Calculations on Mn$_{5}$F$_{12}$ (C2/m, monoclinic) with r2SCAN meta-GGA yield a largest atomic moment of 4.15 μB, a magnetisation of 0.00 T and a lead of parallel spins over the best other order of -2 meV per magnetic atom.
Calculations on KB$_{2}$PO$_{6}$ (Cc, monoclinic) with r2SCAN meta-GGA yield a density of 2.77 g/cm³ and a cohesive energy of 5.83 eV/atom.
Calculations on BaScBO$_{6}$C (R3c, rhombohedral) with r2SCAN meta-GGA yield a density of 3.87 g/cm³, an energy above competing phases of 19 meV/atom and a cohesive energy of 6.53 eV/atom.
Calculations on C$_{2}$NCl$_{3}$ (R3m, rhombohedral) with r2SCAN+D4 yield a magnetic moment of 0.00 μB per atom.
With r2SCAN meta-GGA, we obtain for CaAgF$_{5}$ (P2$_{1}$, monoclinic) (no spin) a formation energy of -2.48 eV per atom.
With DFT (PBE), we obtain for KU2Se6 (Immm) a calculated band gap of 0.00 eV.
Calculations on CrSrHO$_{2}$ (P4/mmm, tetragonal) with DFT (PBE) yield a largest atomic moment of 2.01 μB, a magnetisation of 0.00 T, a size of the spin polarisation at Fermi level of 0.0 % and a lead of parallel spins over the best other order of -210 meV per magnetic atom.
With r2SCAN meta-GGA, we obtain for PtMn$_{3}$N (P4/mmm, tetragonal) a volume of 13.0 Å³ per atom. As measured, PtMn3N (Pm-3m) has a volume of 12.53 Å³/atom (diffraction).
With DFT (PBEsol), we obtain for BaPdP2 (Cmcm) a calculated band gap of 0.00 eV.
Calculations on CaIrO3-type MgNaF$_{3}$ with HSE06 hybrid DFT yield a calculated least direct gap of 9.25 eV.
Calculations on EuBaSi$_{2}$O$_{6}$ (P2$_{1}$, monoclinic) with r2SCAN meta-GGA (remark: the magnetic order is undecided) yield a magnetic moment of 0.70 μB per atom.
With r2SCAN meta-GGA, we obtain for CrNaRbO$_{4}$ (P3, trigonal) a formation energy of -2.10 eV per atom.
With r2SCAN+rVV10, we obtain for LiOsWO6 (P21/c) a magnetic moment of 0.00 μB per atom.
With r2SCAN meta-GGA, we obtain for Ir$_{7}$CoRe$_{2}$ (P4/nmm, tetragonal) a volume of 14.0 Å³ per atom.
Calculations on FeVReO6 (P-421m) with r2SCAN+rVV10 yield a density of 6.96 g/cm³, a cohesive energy of 5.92 eV/atom and a states at Fermi level of 0.217 per eV per atom.
Calculations on WLiRbO$_{4}$ (Cc, monoclinic) with r2SCAN meta-GGA yield a formation energy of -2.40 eV per atom.
Calculations on Ba2Pt (P-3m1) with r2SCAN meta-GGA yield a shear modulus of 6 GPa and a Young's modulus of 16 GPa.
With r2SCAN meta-GGA, we obtain for Pb$_{4}$AuCs$_{3}$ (Pmmn, orthorhombic) a density of 6.47 g/cm³, an energy above competing phases of -34 meV/atom and a cohesive energy of 2.49 eV/atom.
Calculations on PtMgO$_{3}$ (R$\bar{3}$, rhombohedral) with r2SCAN meta-GGA yield a formation energy of -1.59 eV per atom.
Calculations on LaF$_{3}$ (P6$_{3}$/m, hexagonal) with PBE0 yield a volume of 16.6 Å³ per atom. In the lab, LaF3 (P-3c1) shows a volume of 13.69 Å³/atom (diffraction).
Calculations on LiMnSb (P4/nmm) with r2SCAN+rVV10 yield a formation energy of -0.38 eV per atom.
Calculations on Hg$_{2}$Li$_{2}$K$_{4}$S$_{5}$ (Fmm2, orthorhombic) with r2SCAN+rVV10 yield a formation energy of -1.05 eV per atom.
Calculations on CsLuTe2 (P63/mmc) with r2SCAN+rVV10 yield a formation energy of -1.58 eV per atom.
With r2SCAN+rVV10 with independent particles and HSE06's gap, where absorption reaches 1 per μm, we obtain for K$_{5}$As$_{2}$O$_{4}$N$_{9}$ (P1, triclinic) (gap: HSE06, wavelength: 589, thickness: 500) (remark: by direct transitions alone, 0.07 eV above the indirect gap) a photon energy at which absorption reaches 1 per μm of 5.16 eV.